CoPd2IrGe8 (space group C2), at 3 GPa; r2SCAN; volume: 15.9 Å3/atom
copper iron selenide CuFe₂Se₄ (space group C2/m, monoclinic); r2SCAN; calculated energy gap: 0.00 eV
lanthanum nickel palladium nitride La₄NiPdN₄ (space group Cmmm, orthorhombic), biaxially strained by +2.4% in the (001) plane; HSE06 (remark: doubtful: the average over energy may be far from the value at the Fermi level itself, and can even change the other way); average DOS within approximately ±0.2 eV of the Fermi level: 0.042 states/eV per atom
Sr2ZnPAs (space group Cmc21), at 4 GPa; HSE12; calculated energy gap: 1.58 eV
zirconium sulfide ZrS (space group P4/nmm, tetragonal); r2SCAN; average DOS within approximately ±0.2 eV of the Fermi level: 0.656 states/eV per atom; Fermi-surface average of vF: 4.728 10⁵ m/s
strontium tin titanium oxide SrSnTi₂O₆ (space group R3, rhombohedral); r2SCAN; volume: 14.3 Å3/atom
Mg₂BaSi₂O₇ (space group C2/c, monoclinic), uniaxially strained by +1% along [100]; PET-OMAD-S (machine-learned potential); strain energy per atom: 0.270 meV atom⁻¹; uniaxial stress (+ tensile, − compressive): 0.609 GPa
Zn₂GeVAs₄ (space group I4̄2m, tetragonal); mBEEF (remark: not the ground state); average DOS within approximately ±0.2 eV of the Fermi level: 0.144 states/eV per atom; electron spin polarization in an energy window around EF: 73.30 %; largest local spin magnetic moment μ_spin: 1.521 μB
Na-Li-Ca-Bi compound Na₂Li₂CaBi₂ (space group R3̄m, rhombohedral); PBEsol (remark: without LO-TO splitting); maximum zone-center phonon frequency (no LO-TO splitting): 337 cm^-1
Ge₅Si₂ (space group R3m, rhombohedral), pressurized to 4.5 GPa; r2SCAN; a-axis length: 3.894 Å; cell length c: 66.72 Å; crystallographic density Dx: 4.767 g/cm3; mean nearest-neighbor separation: 2.372 Å; min. Ge–1NN distance: 2.357 Å; longest Ge–X distance (X = first-shell neighbor): 2.416 Å
W-Mo compound W₄Mo₃ (space group R3̄m, rhombohedral); SevenNet-0 (machine-learned potential); volume: 16.1 Å3/atom
CS₂ (space group P4₂/mnm, tetragonal); HSE06+D3 (remark: without LO-TO splitting); maximum zone-center phonon frequency (no LO-TO splitting): 1552 cm^-1; vs experiment: CS2 (Cmce): highest zone-centre phonon 1530 cm⁻¹ (ATR infrared)